{"compound": "calcium chromium oxide CaCrO4", "space_group": "#74", "method": "HSE", "cell volume per atom [Å^3/atom]": 14, "expt.": "CaCrO4 (I41/amd): volume 13.89 Å³/atom (diffraction)"}